Computed values

At the M06 level, hexagonal-diamond germanium shows a computed energy band gap of 0.86 eV. According to AM05, RbLiMoO4 (I-4) has a VRH shear modulus G of 10.73 GPa, a Young's modulus (Voigt–Reuss–Hill average) of 27.40 GPa, a C11 of 46.45 GPa, a C12 of 11.39 GPa and a C13 of 13.40 GPa. According to MACE-MPA-0+D3(BJ) (machine-learned potential), Mg2PbS2Se (C2/m) has an isotropic aggregate VS of 2.638 km s⁻¹ and a Debye temperature from elastic constants of 316.9 K. According to HISS, Cl6LiSrTl (P312) has a computed minimum vertical band gap of 3.704 eV. At the r2SCAN level, Ba2CuMg (R3m) shows a basal-plane resistivity scaling figure of merit (ρ0λ) of 20.48 10⁻¹⁶ Ω m² and a c-axis resistivity–mean free path product of 27.73 10⁻¹⁶ Ω m². At the AM05+SOC level, full-Heusler GaNbRu2 shows an average DOS within approximately ±0.2 eV of the Fermi level of 0.074 states/eV per atom. At the r2SCAN level, AlAsGa3N3 (Pm) ((001) plane strained biaxially by +2.4%, remaining dimensions unchanged) shows an average DOS within approximately ±0.2 eV of the Fermi level of 0.036 states/eV per atom, an elastic strain energy of 16.16 meV/atom and an avg. in-plane stress (+ = tension) of 7.577 GPa. According to r2SCAN, Ag2F6Te (P-31m) (remark: doubtful: it relaxed to a cell whose proportions differ from the given one's by over 8%) has a formation energy from the elements of -1.71 eV atom⁻¹. According to PBEsol, At4AuIn (I-4) (remark: without LO-TO splitting) has an ω_max(Γ) of 148 cm⁻¹. At the HSE06 level, IrNi (R-3m) shows an average DOS within approximately ±0.2 eV of the Fermi level of 0.803 states/eV per atom and a mean carrier speed at the Fermi energy of 6.113 10⁵ m/s. According to r2SCAN+rVV10, PdTa4 (Fmmm) has an average DOS within approximately ±0.2 eV of the Fermi level of 0.951 states/eV per atom. At the r2SCAN level, Co4IrNb (F-43m) shows a formation energy from the elements of -0.20 eV atom⁻¹. According to PBEsol, Li2NaO9 (Imm2) has a mean atomic volume of 10.5 A^3/atom. At the LDA level, ScPd (Pm-3m) shows a mean atomic volume of 16.8 A^3/atom. Experimentally, ScPd (Pm-3m) has a volume of 17.69 Å³/atom (diffraction). According to PBEsol+SOC, Ir2C (Pnnm) has an average DOS within approximately ±0.2 eV of the Fermi level of 0.529 states/eV per atom. According to HSE06, CuAu-ordered CuInS2 (P-4m2) (+3% biaxial strain in the (100) plane) has a mean atomic volume of 22.4 A^3/atom. In the lab, unstrained CuInS2 (I-42d) shows a volume of 21.22 Å³/atom (diffraction). At the rVV10 level, Nb3S8W (C2/m) (remark: without LO-TO splitting) shows an ω_max(Γ) of 381 cm⁻¹. According to optB88-vdW, PbSe2Sn (P63mc) (remark: doubtful: it relaxed to a cell whose proportions differ from the given one's by over 8%) has a mean atomic volume of 35.1 A^3/atom. At the PBEsol level, GeN2Na2 (I4/mmm) (ε_biax = +1.5% in the (100) plane) shows a lowest optical-branch frequency at the BZ center (negative for an imaginary mode) of 96.83 cm⁻¹. According to PET-OMAD-S+D3(BJ) (machine-learned potential), Sn3S5Se (P31m) (-0.75% biaxial strain in the (0001) plane) has a lowest optical-branch frequency at the BZ center (negative for an imaginary mode) of 59.86 cm⁻¹. According to CAM-B3LYP+SOC, N2O2Pt (R-3m) (at 2 GPa) has a computed energy band gap of 6.71 eV. At the PBEsol level, MgRuO4 (Pnc2) (+0.8% biaxial strain in the (001) plane) shows a lowest optical-branch frequency at the BZ center (negative for an imaginary mode) of 156.8 cm⁻¹. According to r2SCAN, PPtRu (F-43m) has a mean atomic volume of 14.4 A^3/atom. At the r2SCAN+rVV10 level, F8Ga2Ta (C2/m) shows a computed energy band gap of 0.00 eV. According to HSE06, ZrSi (zirconium monosilicide) (P21/m) has an average DOS within approximately ±0.4 eV of the Fermi level of 0.263 states/eV per atom. According to OFR2, AgBiSn (F-43m) has an average DOS within approximately ±0.2 eV of the Fermi level of 0.344 states/eV per atom and a mean carrier speed at the Fermi energy of 5.931 10⁵ m/s. At the PBEsol level, Ag4Zn2Si2Se3S5 (P1) shows a Se–neighbour distance averaged over the 4 closest atoms of 2.496 Å. According to TM, BeZn2SeTe2 (P3m1) has a formation energy from the elements of -0.42 eV atom⁻¹. At the r2SCAN level, GaLa2MgN (P4/mmm) shows a mean atomic volume of 22.7 A^3/atom. According to PBEsol, Ga4GeSb2Te (I-42m) has a VRH shear modulus G of 30.29 GPa, a Young's modulus (Voigt–Reuss–Hill average) of 75.89 GPa, a C11 of 79.27 GPa, a C12 of 37.38 GPa, a C13 of 36.72 GPa and a C33 of 80.44 GPa. At the r2SCAN level, GaAlP2 (P21/m) shows a mean atomic volume of 20.7 A^3/atom. According to r2SCAN, Al2BaRh (R-3m) has an electron-phonon resistivity at 300 K of 30.0 micro-ohm cm.